trigonal Cl2HN3Sr6 (space group P-3m1) | r2SCAN + spin-orbit coupling | Eg (r2SCAN+SOC) 2.22 eV
rhombohedral La4O12Ti3 (space group R-3) | r2SCAN + spin-orbit coupling | Eg (r2SCAN+SOC) 3.42 eV [measured: band gap = 3.95 eV (powder, diffuse reflectance onset)]
LiMgBrCl2 (space group P21/m) | r2SCAN + spin-orbit coupling | Eg (r2SCAN+SOC) 5.76 eV
Sr2CaTe3 (space group P-3m1) | r2SCAN + spin-orbit coupling | Eg (r2SCAN+SOC) 1.77 eV
monoclinic O6P2Rb2Sr (space group C2/m) | r2SCAN + spin-orbit coupling | Eg (r2SCAN+SOC) 5.36 eV
triclinic C16H8F4I2N2O2 (space group P-1) | r2SCAN + spin-orbit coupling | Eg (r2SCAN+SOC) 1.90 eV
cubic AcF6Fr2Na (space group Fm-3m) | r2SCAN + spin-orbit coupling | Eg (r2SCAN+SOC) 6.43 eV
AsCl11 (space group P-1) | r2SCAN + spin-orbit coupling | Eg (r2SCAN+SOC) 1.51 eV
tetragonal ClF4Na (space group I-4m2) | r2SCAN + spin-orbit coupling | Eg (r2SCAN+SOC) 4.08 eV
triclinic C8H10ClN3O (space group P-1) | r2SCAN + spin-orbit coupling | Eg (r2SCAN+SOC) 2.99 eV
rhombohedral In3Na3O8Pd (space group R-3m) | r2SCAN + spin-orbit coupling | Eg (r2SCAN+SOC) 2.05 eV
Ba3Ga2Bi4 (space group C2/c) | r2SCAN + spin-orbit coupling | Eg (r2SCAN+SOC) 0.00 eV